| Crystal | Symmetry | System | Functional | Remark | Result | observed |
|---|---|---|---|---|---|---|
| CaCdNi₂ | R3̄m, rhombohedral | - | r²SCAN | - | computed band-gap energy 0.00 eV | - |
| CuF₆LiSr | P312, trigonal | +0.75% strain applied along the [11̄00] axis | WC | - | max. atomic spin moment m_s 1.114 μ_B | - |
| O₃PbZn | R32, rhombohedral | - | PBEsol+U | doubtful: the gap is so narrow that the bands may be crossed or inverted | computed lowest direct band-gap energy E_dir 0.188 eV | - |
| AgIn₃Rh₂ | P4/mmm, tetragonal | - | PBEsol | - | basal-plane ρλ 14.52 10⁻¹⁶ Ω m²; ρλ along the c-axis 11.35 10⁻¹⁶ Ω m²; Poisson's ratio ν_H in the Hill approximation 0.387; longitudinal sound speed in the polycrystalline material 4.000 km s⁻¹; transverse elastic wave velocity in the polycrystal 1.719 km s⁻¹; elastic-constant Debye temperature T_D 223.9 K | - |
| CuPt-type In₀.₅Al₀.₅P | - | biaxially strained by -3% in the (0001) plane | DSH | - | computed band-gap energy 1.75 eV | In0.5Al0.5P (alloy, F-43m): smallest direct gap = 2.61 eV (film, 6e+17 carriers per cm³, p-type cladding layer in laser structure, photoreflectance) |
| Mg₃Sr | Fm3̄m, cubic | - | PBEsol | - | density 2.420 g cm⁻³; mean nearest-neighbour distance 3.295 Å; a-axis lattice constant 7.609 Å; average Sr-site bond length (8 nearest neighbors) 3.295 Å | - |
| zircon-type LuPO4 | I41/amd | -3% uniaxial strain along [001] | r²SCAN+D4 | - | volume per atom 11.2 A^3/atom | unstrained LuPO4 (I41/amd): volume = 11.44 Å³/atom (298 K, diffraction) |
| ordered AgIn₀.₅Al₀.₅Se₂ | I4̄, tetragonal | - | PBE0-1/3 | - | computed band-gap energy 2.82 eV | - |
| rock-salt magnesium telluride | - | - | PBEsol | - | bulk modulus 50 GPa | - |
| cubic strontium difluoride | - | - | HSE06 | - | formation enthalpy -4.09 eV atom⁻¹ | formation enthalpy = -1216.3 kJ/mol (298 K) |
| Mg2PtO4 | Pbam | - | HSE06 | - | computed band-gap energy 3.71 eV | - |
| Ba₂CoGa | R3m, rhombohedral | - | BEEF-vdW | doubtful | mean Fermi velocity ⟨v_F⟩ 1.981 10⁵ m/s | - |